Simulation summary

[PBE0-1/3] PtSeO4 (Cmcm, no. 63): volume = 11.7 Å³ per atom
[PBEsol] SrMgAl4 (P6/mmm, no. 191): volume = 21.9 Å³ per atom
[r2SCAN] ScMnRuSi2 (I-4m2, no. 119): volume = 15.3 Å³ per atom
[r2SCAN] NbIrCo (Cmcm, no. 63): volume = 13.8 Å³ per atom
[HSE06] β-RbCrCl3 (C2/m) (remark: not the ground state): volume = 28.4 Å³ per atom
[r2SCAN] Mg2HgSe3 (Cc): volume = 27.3 Å³ per atom
[PBEsol] ZrSe (I41md, no. 109): volume = 19.4 Å³ per atom
[r2SCAN] BaSr2Si3O9 (R3m, no. 160): volume = 11.1 Å³ per atom
[PET-OMAD-S (machine-learned potential)] Nb5Ru3 (P4/mmm, no. 123): volume = 16.0 Å³ per atom
[PET-OMat-S (machine-learned potential)] Sc5IrPt4 (P4/mmm, no. 123): volume = 17.8 Å³ per atom
[r2SCAN] CsLaSnF6 (P321, no. 150): volume = 17.5 Å³ per atom
[PBEsol] MgCd3Ir4Rh4Al4 (P-43m, no. 215): volume = 14.5 Å³ per atom
[PBEsol] Ni2RhAl4 (I4/mmm): volume = 13.7 Å³ per atom
[CHGNet 0.3.0 (machine-learned potential)] GdP5 (P21/m, no. 11): volume = 20.2 Å³ per atom [expt.: volume = 20.33 Å³/atom (diffraction)]
[BLYP+D3(BJ)] Ba2ZnSeO6 (Fm-3m, no. 225): volume = 13.5 Å³ per atom
[r2SCAN] Sr2CoMoO6 (I4/m): volume = 12.3 Å³ per atom
[Stillinger-Weber (force field)] Cd4HgSe5 (I-4m2, no. 119): volume = 27.8 Å³ per atom
[r2SCAN] Mg5Zr4 (I4/mmm, no. 139): volume = 22.8 Å³ per atom
[r2SCAN] Na2CaBr4 (C2/m): volume = 30.4 Å³ per atom
[MACE-MPA-0 (machine-learned potential)] Al5PAsSb3 (R3m, no. 160): volume = 26.4 Å³ per atom
[MACE-MPA-0 (machine-learned potential)] TiRuNiPt (Pmmm): volume = 13.9 Å³ per atom
[r2SCAN+D3(BJ)] NbSnTeS2Se (Cm): volume = 25.9 Å³ per atom
[PET-OMat-S (machine-learned potential)] Sc4AgCu (P4/mmm, no. 123): volume = 20.9 Å³ per atom
[PET-MAD-S 1.6 (machine-learned potential)] Sc4Ru2ZnGa (R-3m): volume = 17.3 Å³ per atom
[PET-OMat-S (machine-learned potential)] HfZrN2 (P63/mmc, no. 194): volume = 12.0 Å³ per atom
[r2SCAN] Zr2N2O (C2/m, no. 12): volume = 14.0 Å³ per atom
[MACE-MPA-0 (machine-learned potential)] FeCoNiAu3 (Pm, no. 6): volume = 14.8 Å³ per atom
[HSE06] PtZn4Ag4 (Cm): volume = 16.0 Å³ per atom
[PBEsol] MgRh2Ni (I-4m2, no. 119): volume = 13.2 Å³ per atom
[SevenNet-l3i5 (machine-learned potential)] Fe7InCN (F-43m, no. 216): volume = 11.0 Å³ per atom
[rVV10] Nb8Se3S (I4mm, no. 107): volume = 19.4 Å³ per atom
[MACE-MPA-0 (machine-learned potential)] RuIrO4 (I41md, no. 109): volume = 11.0 Å³ per atom